First-principles data

When MoAu3 (space group Pmmn) is calculated with HSE06, the density of states within about 0.2 eV of the Fermi energy is 0.426 states/eV per atom, the spin polarisation near the Fermi level is 19.61 % and the maximum site-projected spin moment is 2.738 μB. In experiments on unstrained MgB2 (P6/mmm), the band gap is 0 eV (a metal, no gap). When AlB2-type magnesium diboride ([11-20] axis strained uniaxially by +1.5%) is calculated with HSE06, the theoretical bandgap is 0.0 eV.